Calculated properties

When tetragonal ErAu$_{2}$ (I4/mmm) is calculated with PET-OMat (a learned potential that was trained on PBE), at its own relaxed structure and not DFT's, the volume is 20.7 Å³ per atom. When it is measured, the volume is 19.94 Å³/atom (diffraction).
When monoclinic H$_{3}$PO$_{4}$ (P2$_{1}$/c) is calculated with r2SCAN, the volume is 10.0 Å³ per atom. In experiments on it, the volume is 8.77 Å³/atom (295 K, diffraction).
We ran BLYP on RhSb3 (Im-3) and found that its elastic constant C33 is 144 GPa, its elastic constant C44 is 41.6 GPa and its elastic constant C66 is 41.6 GPa.
When tetragonal SrMg$_{3}$SiN$_{4}$ (I4$_{1}$/a) is calculated with r²SCAN0, the calculated band gap is 4.97 eV. In the lab, it shows an optical gap of 3.9 eV (tetragonal, UCr4C4-type).
We ran evGW0 on Nb3Se5Cl7 (P21/m) (on the r2SCAN+rVV10 structure) and found that its calculated band gap is 2.44 eV. Measurements on it find a band gap of 1.49 eV (monoclinic, 300 K).
We ran RPBE on orthorhombic CsLu$_{7}$S$_{11}$ (Cmce) and found that its calculated least direct gap is 2.20 eV.
We ran HSEsol on SnGeS3 (P21/c) and found that its calculated least direct gap is 2.15 eV. In the lab, it shows a band gap of 2.23 eV.
We ran r²SCANh on tetragonal RbPb$_{2}$Br$_{5}$ (I4/mcm) and found that its lattice constant a is 8.470 Å and its lattice constant c is 14.836 Å. Experiment gives RbPb2Br5 (I4/mcm) a = 8.43, c = 14.5 Å (K3_4).
When rhombohedral LuCo$_{3}$ (R$\bar{3}$m) is calculated with r2SCAN, the spin moment of Co is 1.86 μB.
When sillenite Bi$_{12}$TiO$_{20}$ is calculated with LAK, the elastic constant C33 is 116 GPa, the elastic constant C44 is 21.8 GPa and the elastic constant C66 is 21.8 GPa. Experimentally, it has a C44 of 25 GPa (295 K, piezoelectric resonance).
When B2 TmCd is calculated with r2SCAN, the bulk modulus is 67 GPa.
We ran r²SCANh on rock-salt LaP and found that its calculated band gap is 0.40 eV.